rhombohedral La₂FeHgO₆ (space group R3̄), R3̄ chemical order, 57% hetero-pairs
functional: DFT (PBEsol)
volume: 13.1 Å³/atom

CoAg4Cu3 (space group P3m1), -1.5% biaxial strain in the (10-10) plane
functional: EAM (force field)
volume: 14.5 Å³/atom

tetragonal TaO (space group P4/nmm)
functional: PET-OMat-S (machine-learned potential)
volume: 11.6 Å³/atom
measured: TaO (Fm-3m): volume = 10.81 Å³/atom (diffraction)

cubic Ba₄N₂S (space group Fd3̄m)
functional: DFT (PBEsol)
volume: 30.0 Å³/atom

trigonal K₂AlF₆ (space group P3̄m1), 15 GPa
functional: DFT (PBEsol)
volume: 10.9 Å³/atom

monoclinic NbSn₂Te₃SSe₂ (space group Cm)
functional: optB88-vdW
volume: 29.3 Å³/atom

trigonal NbPt₄Se₈Te₂ (space group P3m1), +0.8% (0001) biaxial strain
functional: r2SCAN+D3(BJ)
volume: 22.4 Å³/atom

cubic Bi₁₂HfO₂₀ (space group I23), +2.4% (001) biaxial strain
functional: PET-OMAD-S (machine-learned potential)
volume: 16.6 Å³/atom

monoclinic C₅H₄N₂O₂ (space group P2₁/m)
functional: PET-OMat-S+D3(BJ) (machine-learned potential)
volume: 9.8 Å³/atom
measured: volume = 10.17 Å³/atom (293 K, diffraction)

orthorhombic Sc₃AsSeS (space group Imm2), -0.5% (001) biaxial strain
functional: SevenNet-0 (machine-learned potential)
volume: 19.7 Å³/atom

tetragonal KAlSe₂ (space group I4/mcm), +1.2% (001) biaxial strain
functional: DFT (r2SCAN)
volume: 26.8 Å³/atom

modified-fluorite RuO₂
functional: DFT (PBEsol)
volume: 9.3 Å³/atom
measured: RuO2 (P42/mnm): volume = 10.46 Å³/atom (diffraction)